Computed values

## Ag3LiCd2 (P-3m1)
PET-OMat-S (machine-learned potential) results
formation energy: -0.15 eV/atom

## rutile HfO2
DFT-PBE results
remark: doubtful: it includes the strain energy of another functional's geometry
formation energy: -3.50 eV/atom
experimental value: HfO2 (phase not stated): formation enthalpy -1136 kJ/mol

## Co2Ni2As3P (Pmm2)
DFT (LDA) results
formation energy: -0.35 eV/atom

## Ga2AlAsSb2 (I-4m2)
PBE+D3(BJ) results
remark: doubtful: it includes the strain energy of another functional's geometry
formation energy: 0.02 eV/atom

## ScGe2SbSe5 (P3m1)
rVV10 results
formation energy: -0.64 eV/atom

## RuCoPt3Al5 (Amm2)
DFT-PBE results
formation energy: -0.85 eV/atom

## Mg2Hf2ZrTiO10 (Cm)
DFT-r2SCAN results
remark: doubtful: it includes the strain energy of another functional's geometry
formation energy: -3.54 eV/atom

## 3R-MoSSe (R3m), 2D slab, 1-layer
DFT (LDA) results
remark: doubtful: it includes the strain energy of another functional's geometry
formation energy: -0.86 eV/atom

## LuS (P63/mmc)
DFT-PBEsol results
formation energy: -1.87 eV/atom
experimental value: LuS (Fm-3m): formation enthalpy -416.6 kJ/mol (powder, 298 K, Knudsen effusion mass spectrometry with Gibbs-Duhem integration)

## LaPtGa (P-62m)
DFT-PBEsol results
formation energy: -1.02 eV/atom

## ZnBi2O6 (Pmn21)
DFT-PBEsol results
formation energy: -0.88 eV/atom

## RbCuTe (P4/nmm)
DFT-PBEsol results
remark: doubtful: it includes the strain energy of another functional's geometry
formation energy: -0.46 eV/atom

## NbNO (C2/m)
MACE-MPA-0 (machine-learned potential) results
formation energy: -1.73 eV/atom

## In4AlGaP4As2 (Cm)
r2SCAN+D3(BJ) results
remark: doubtful: it includes the strain energy of another functional's geometry
formation energy: -0.42 eV/atom

## Ti2TaNbO8 (Immm)
DFT-PBE results
formation energy: -2.84 eV/atom

## BaTe3 (P-421m)
PET-MAD-S 1.6 (machine-learned potential) results
formation energy: -1.08 eV/atom

## RuO2 (P42/mnm)
DFT-r2SCAN results
formation energy: -1.18 eV/atom
experimental value: formation enthalpy -305.1 kJ/mol (298 K, Kubaschewski thermochemical tables)

## Be2PI (R3m), sheet, 1 layer
PET-MAD-S 1.6+D3(BJ) (machine-learned potential) results
formation energy: -0.29 eV/atom

## Bi2SSeTe (R3m)
PBE+D3 results
remark: doubtful: it includes the strain energy of another functional's geometry
formation energy: -0.36 eV/atom

## FeCo4 (C2/m)
SevenNet-0 (machine-learned potential) results
formation energy: -0.02 eV/atom

## InScAlGaO6 (R3)
SevenNet-0 (machine-learned potential) results
formation energy: -2.48 eV/atom

## Ni4SiGeO8 (F-43m)
PW91 results
remark: doubtful: it includes the strain energy of another functional's geometry
formation energy: -1.31 eV/atom

## GaBP2 (P3m1)
PET-OMat-S (machine-learned potential) results
formation energy: -0.14 eV/atom

## GeBiSbTe4 (R3m), 2D slab, 1-layer
DFT (LDA) results
formation energy: -0.07 eV/atom

## V4Co2Ni2Si3Ge (Fmm2)
DFT-r2SCAN results
remark: doubtful: it includes the strain energy of another functional's geometry
formation energy: -0.42 eV/atom

## GaAlN2 (P4/mmm)
PBE+D3(BJ) results
remark: doubtful: it includes the strain energy of another functional's geometry
formation energy: -0.88 eV/atom

## Y2AlSnGe2 (C2/m)
DFT-PBEsol results
remark: doubtful: it includes the strain energy of another functional's geometry
formation energy: -0.65 eV/atom

## Bi4Se3Te3 (P2/m)
PBE+D3(BJ) results
formation energy: -0.30 eV/atom

## Na2Ag2Sb4Se7S (Cm)
DFT-PBEsol results
formation energy: -0.39 eV/atom

## Be2Al3GaO8 (Pm)
DFT-PBE results
formation energy: -2.67 eV/atom

## Si3Sn2Ge (Cm)
DFT-r2SCAN results
remark: doubtful: it includes the strain energy of another functional's geometry
formation energy: 0.11 eV/atom

## ScTaO4 (Cmc21)
DFT-PBEsol results
formation energy: -3.11 eV/atom